O6 Pb2 Sn1 Ti1 in #99; B3LYP; calculated band gap 3.27 eV
O6 Pb2 Sn1 Zr1 in #107; SevenNet-l3i5 (machine-learned potential) (remark: without LO-TO splitting); highest zone-center phonon 745 cm-1
3R-tungsten disulfide, (10$\bar{1}$0)-plane biaxial strain: +2%, cell clamped out of plane; PBE+D3(BJ); mean distance to the nearest neighbour 2.407 Å; shortest distance from W to its first shell of neighbours 2.407 Å; longest distance from W to its first shell of neighbours 2.421 Å
Bi2 Fe1 O6 Ru1 in #146, under uniaxial strain of -0.8% in the [0001] direction; MACE-MPA-0 (machine-learned potential); energy relative to the unstrained cell 0.232 meV/atom; uniaxial stress, positive in tension -0.733 GPa
As2 Eu1 Ni1 Pd1 in #129, lattice fixed to that of EuPdPtAs$_{2}$; WC; calculated band gap 0.00 eV
Al1 Ga1 O3 in #148; GGA-PBE; density 5.104 g/cm³; mean distance to the nearest neighbour 1.899 Å
Al2 Ga2 Ni7 in #187, lattice fixed to that of Ni$_{7}$Al$_{2}$Si$_{2}$; vdW-DF; density of states within about 0.4 eV of the Fermi level 0.574 states/eV per atom
titanium monosilicide in #65; GGA-PBE; longest distance from Si to its first shell of neighbours 2.829 Å
ordered Sc$_{0.875}$Al$_{0.125}$N in #65; GGA-PBE (remark: doubtful: it includes the strain energy of another functional's geometry); formation energy -1.84 eV/atom
MnFeCu3Ni3 in P-4m2; GGA-PBEsol; volume 11.2 Å³/atom
Co2 Fe3 Mn1 in #164, lattice fixed to that of Fe$_{3}$Co$_{2}$Pt; GGA-PBEsol; magnetic moment 2.24 μB/atom
Mo1 N3 W2 in #156, +1% (0001) biaxial strain; GGA-PBE; volume 12.0 Å³/atom
Ga3 Hf3 In2 in #187; LDA; density of states within about 0.2 eV of the Fermi level 0.559 states/eV per atom
CaPdF6 in R-3; GGA-PBE (remark: doubtful); lattice constant a 5.468 Å [experiment: a = 5.19 Å (LiSbF6 type)]
As1 P1 Pd2 Sr1 in #107; PET-MAD-S 1.6 (machine-learned potential); volume 18.8 Å³/atom
tetragonal BaTiO3 in P4mm, -0.5% uniaxial strain along [001]; GGA-PBEsol; mean transverse strain 0.112 %
SiC in I-4m2, +2% biaxial strain in the (001) plane; Tersoff (force field); volume 10.9 Å³/atom [experiment: unstrained SiC (R3m): volume = 10.36 Å³/atom (diffraction)]
Co3Pd in Imm2, -3% uniaxial strain along [100], other dimensions held; r²SCAN; magnetic moment 1.45 μB/atom
Cu3 In2 Ni3 in #160, 3 GPa; LDA; calculated band gap 0.00 eV
molybdenum sulfide selenide in #12, +1% (100) biaxial strain; LDA; hole mass (harmonic mean over directions) 0.739 m_e; energy relative to the unstrained cell 2.981 meV/atom; mean in-plane stress, positive in tension 2.560 GPa
Mn2 Ni5 P7 in #36; GGA-PBE; magnetic moment 0.04 μB/atom
ordered AlP$_{0.5}$As$_{0.5}$ in #156, -4.5% (11$\bar{2}$0) biaxial strain; GGA-PBEsol; hole mass (harmonic mean over directions) 0.393 m_e; energy relative to the unstrained cell 41.00 meV/atom; mean in-plane stress, positive in tension -6.360 GPa
Bi2CuO4 in I4/mmm; r2SCAN+D3(BJ); volume 13.6 Å³/atom [experiment: Bi2CuO4 (P4/ncc): volume = 14.90 Å³/atom (diffraction)]
Bi1 Cl1 Hg2 in #160; GGA-PBE; density of states within about 0.2 eV of the Fermi level 0.203 states/eV per atom
Li6 S8 Si1 W1 in #111; GGA-PBE; volume 27.3 Å³/atom
KInTi2O6 in I-42m, at 4 GPa; GGA-PBEsol; calculated band gap 1.76 eV
ordered Ga$_{0.625}$Al$_{0.375}$Se in #156; PET-OMat-S+D3(BJ) (machine-learned potential) (remark: without LO-TO splitting); highest zone-center phonon 407 cm-1
Ca1 O2 Sn1, free-standing 2D crystal, ε$_{biax}$ = +1.6% in plane; PET-OMat-S+D3(BJ) (machine-learned potential); energy relative to the unstrained cell 3.109 meV/atom; mean in-plane stress, positive in tension 0.758 N/m
CdHgSe2 in P-4m2, -4.5% biaxial strain in the (001) plane; Stillinger-Weber (force field) (remark: without LO-TO splitting); highest zone-center phonon 254 cm-1
Cu1 S6 Sr2 W1 in #225; GGA-PBE; formation energy -0.83 eV/atom
Al1 Lu1 O3 in #156; GGA-PBEsol (remark: without LO-TO splitting); highest zone-center phonon 747 cm-1
ordered Sn$_{0.5}$Ge$_{0.25}$Si$_{0.25}$O$_{2}$ in #10; revPBE+D3(BJ); lowest optical phonon at the zone centre (negative if imaginary) 103.9 cm⁻¹